How well do first-principles methods describe C3H4N4O2 (P21/c)?

Volume
- calculated, r2SCAN+rVV10: 9.42 Å³/atom
- measured: 9.93 Å³/atom (100 K, diffraction)